At the SOGGA level, La2Se3 (R-3c) (remark: without LO-TO splitting) shows a top zone-centre optical mode of 177 cm⁻¹.
At the PET-OMat-S (machine-learned potential) level, Ti3AlCo4 (Im-3m) shows a vt (polycrystal) of 3.566 km s⁻¹ and a ΘD (elastic) of 504.7 K.
At the rVV10 level, La2In2Se5S (Cm) (remark: without LO-TO splitting) shows a top zone-centre optical mode of 238 cm⁻¹.
At the GFN1-xTB (tight binding) level, Pb3HgTe4 (Cmmm) shows a V/N of 29 Å3/atom.
According to optB88-vdW, CaAu2Si (R-3m) has a V/N of 21 Å3/atom.
At the PBEsol+DMFT level, RhPt (Pmmn) shows a largest persistent d-electron local moment in the paramagnet of 0.197 Bohr magnetons, a largest instantaneous d-shell magnetic moment of 1.315 Bohr magnetons and a quasiparticle mass enhancement of 1.164.
According to PBEsol, MAX-phase V2GaC ([11-20] axis strained by +3.6%, remaining dimensions unchanged) has a theoretical E_gap of 0.0 eV.
According to MACE-MPA-0 (machine-learned potential), ScZr3Ga2 (P-4m2) has a Hill shear modulus of 27.84 GPa, a VRH-averaged elastic modulus E of 74.74 GPa, an elastic stiffness coefficient c11 of 99.01 GPa, an elastic stiffness coefficient c12 of 86.75 GPa, an elastic stiffness coefficient c13 of 49.80 GPa and an elastic stiffness coefficient c33 of 141.7 GPa.
At the r²SCAN-L level, CaPtGeSi2 (Fmm2) shows a V/N of 19 Å3/atom.
According to SevenNet-l3i5+D3(BJ) (machine-learned potential), Lu3ScC2F4 (Cm) has a bulk modulus of 79 GPa.
According to HSE06, W2Si (I4/mcm) has a V/N of 14 Å3/atom.
Experiment gives unstrained Fe3Sn (P63/mmc) a volume of 13.98 Å³/atom (diffraction). According to r2SCAN, hexagonal Fe3Sn (+1% uniaxial deformation along [1-100]) has a V/N of 14 Å3/atom.
According to HISS+SOC, L12 Pt3In (Pm-3m) (remark: without LO-TO splitting) has a top zone-centre optical mode of 191 cm⁻¹.
At the DD-RSH-CAM level, LiMgBN2 (I-4m2) shows a theoretical smallest direct gap of 6.202 eV.
According to HISS+SOC, RbAu2PS4 (I222) has a V/N of 27 Å3/atom.
According to PBEsol, CoB (P6_3/mmc) (remark: without LO-TO splitting) has a top zone-centre optical mode of 766 cm⁻¹.